DFT results

1. anti-CdCl2-type diyttrium carbide, -0.8% biaxial strain in the (0001) plane: LDA DOS within ~0.2 eV of EF 0.905 states/eV per atom, mean Fermi velocity ⟨vF⟩ 2.464 10⁵ m/s, ΔE vs. the undeformed cell 1.582 meV atom⁻¹, mean in-plane stress σ∥ (positive = tensile) -1.587 GPa
2. Cr3Si-type RhNb₃, +0.5% uniaxial strain along [110]: HSE06 average volume per atom 16.8 Å³/atom [experiment: unstrained RhNb3 (Pm-3n): volume 16.73 Å³/atom (diffraction)]
3. rhombohedral Ga₇N₂P₄As [#160]: MACE-MPA-0 (machine-learned potential) bulk elastic modulus 82 GPa
4. orthorhombic Sn₂Ge₄SiC [#42]: SevenNet-0 (machine-learned potential) (remark: doubtful: it relaxed to a cell whose proportions differ from the given one's by over 8%; without LO-TO splitting) highest phonon wavenumber at q = 0 (without LO–TO splitting) 529 cm^-1
5. chalcopyrite lithium indium telluride [#122], +2.4% biaxial strain in the (110) plane: r2SCAN+D3(BJ) average volume per atom 33.5 Å³/atom
6. Sr3W2O9 [R-3m]: HSE06 calculated lowest direct band-gap energy E_dir 4.089 eV
7. rhombohedral CdPbSe₂ [#160]: HISS+SOC average volume per atom 33.2 Å³/atom
8. monoclinic Rb₂FrI₂Br [#8]: r²SCAN mean bond length at the Br site for 6-fold coordination 3.621 Å, mean bond length at the I site for 6-fold coordination 3.762 Å